{"formula": "TiN", "case": "+0.8% uniaxial strain along [111]", "expt.": "unstrained TiN (Fm-3m): volume 9.49 Å³/atom (diffraction)", "xc": "GFN1-xTB (tight binding)", "volume [Å³/atom]": 9.2}
{"formula": "Ti₃MoRuCo", "sg": "P4mm", "xc": "GGA-PBE", "volume [Å³/atom]": 14.6}
{"formula": "PbSi5C6", "sg": "P3m1", "case": "-2.4% biaxial strain in the (0001) plane", "xc": "PET-OMat-S (machine-learned potential)", "volume [Å³/atom]": 11.2}
{"formula": "Ba₂FeNbO₆", "sg": "P4/mmm", "case": "+3% biaxial strain in the (001) plane", "xc": "PET-OMat-S (machine-learned potential)", "remark": "not the ground state", "volume [Å³/atom]": 14.5}
{"formula": "InPO₃", "sg": "R3m", "xc": "DFT-LDA", "lowest optical phonon at the zone centre (negative if imaginary) [cm⁻¹]": 65.06}
{"formula": "CoCu₃", "sg": "P4/mmm", "xc": "GGA-PBE", "net moment [μB/atom]": 0.41}
{"formula": "ordered In₀.₂Ga₀.₈Sb", "sg": "R3m", "case": "-1% biaxial strain in the (0001) plane", "xc": "GGA-PBEsol", "lattice constant c [Å]": 53.99, "density [g/cm³]": 5.677, "mean distance to the nearest neighbour [Å]": 2.656, "shortest distance from Ga to its first shell of neighbours [Å]": 2.637, "longest distance from Ga to its first shell of neighbours [Å]": 2.653, "strain normal to the (0001) plane [%]": 0.508}
{"formula": "KBiSn₂O₆", "sg": "Amm2", "case": "+2% uniaxial strain along [010]", "xc": "SevenNet-0+D3(BJ) (machine-learned potential)", "energy relative to the unstrained cell [meV/atom]": 3.056, "uniaxial stress, positive in tension [GPa]": 3.540}
{"formula": "TiVC2", "sg": "R-3m", "case": "-2% biaxial strain in the (11-20) plane", "xc": "GGA-PBE", "computed band gap [eV]": 0.00}
{"formula": "ordered GaSe₀.₅S₀.₅", "sg": "R3m", "xc": "PET-MAD-S 1.6+D3(BJ) (machine-learned potential)", "volume [Å³/atom]": 22.8}
{"formula": "cubic SrTiO₃", "case": "+1.5% biaxial strain in the (111) plane", "xc": "PET-OMAD-S (machine-learned potential)", "energy relative to the unstrained cell [meV/atom]": 5.835, "mean in-plane stress, positive in tension [GPa]": 5.191}
{"formula": "ordered In₀.₅Ga₀.₅S", "sg": "P3̄m1", "xc": "PBE+D3(BJ)", "remark": "doubtful", "static permittivity": 9.5}